Calculated properties

| compound | symmetry | system | method | theoretical Eg^dir [eV] | expt. |
|---|---|---|---|---|---|
| BiMgK | P4/nmm, no. 129 | 2 GPa | DFT (LDA) | 0.757 | BiMgK (P4/nmm) at ambient pressure: band gap 0.02 eV (single crystal, 5.2 K, scanning tunnelling spectroscopy) |